DFT results

Co3Cr in Pm-3m, (111) face, t_film = 4.0 Å by MEAM (force field) -> surface energy σ 1.80 J/m^2
ordered Pt3Si0.25Ge0.75 in P-42m by PBEsol -> ω_max(Γ) of the simulation cell 359.3 1/cm
CaYPd6 in P-6m2, neutral Y interstitial, 24-atom cell by optB88-vdW -> electronic DOS in a window of about ±0.4 eV centered on the Fermi energy 0.366 states/eV per atom
MnPdNi3 in C2 by r²SCAN -> magnetization M 1.25 μB per atom
LaN2OTa in Pmc2_1, C incorporated on the N sublattice (4-fold site), sublattice concentration 1/16 by HSE06 (remark: doubtful) -> theoretical max. energy gap near E_F 1.007 eV [experiment: undoped LaN2OTa (C2/m): band gap 1.99 eV (powder, diffuse reflectance)]
ordered Sr0.5Ca0.5Te2 in P4/nbm by PET-MAD-S 1.6 (machine-learned potential) -> bulk modulus B 36 GPa
alpha-quartz SiO2 in P3221, Na substituting for Si, 16.7% Na by r²SCAN+D3(BJ)-ATM (remark: doubtful: the cell's symmetry or starting geometry may have kept it from a lower structure) -> net spin magnetization integrated over the cell 3 μ_B, maximum atom-resolved spin moment 0.638 μ_B
Au4Yb in C2/m, In incorporated on the Au sublattice, sublattice concentration 1/24 by r²SCAN (remark: doubtful: two programs disagree under PBEsol) -> electronic DOS in a window of about ±0.4 eV centered on the Fermi energy 3.010 states/eV per atom